First-principles data

With HSE06, we obtain for the monoclinic NiSiO3(001) surface [No. 15] (slab thickness = 9.7 Å) a net spin moment of 0.40 μ_B/atom.

With r2SCAN+rVV10, we obtain for the (001) surface of monoclinic Ni2Cu intermetallic [No. 15] (slab thickness = 10.1 Å) a net spin moment of 0.43 μ_B/atom.

In the lab, FeNi2 (alloy, Fm-3m) shows a saturation moment per atom of 1.444 μB (2 K, SQUID). With PBEsol, we obtain for tetragonal FeNi2 intermetallic [No. 141] a net spin moment of 1.30 μ_B/atom.

Calculations on the (001) surface of tetragonal Fe2Al intermetallic [No. 141] (slab thickness = 22.3 Å) with PBEsol yield a net spin moment of 1.37 μ_B/atom.

With MGGAC, we obtain for VSn2S5Se [Cm] a net spin moment of 0.11 μ_B/atom.

Calculations on the (11-20) surface of trigonal magnesium tin cobalt fluoride (MgSnCoF6) [No. 149] (slab thickness = 5.3 Å) with HISS yield a net spin moment of 0.33 μ_B/atom.

Calculations on rhombohedral CoCu2Al4 intermetallic [No. 166] with PBEsol yield a net spin moment of 0.09 μ_B/atom.

With HISS, we obtain for the (100) surface of tetragonal scandium manganese germanide (Sc2MnGe2) [No. 127] (slab thickness = 9.8 Å) (remark: not the ground state) a net spin moment of 0.93 μ_B/atom.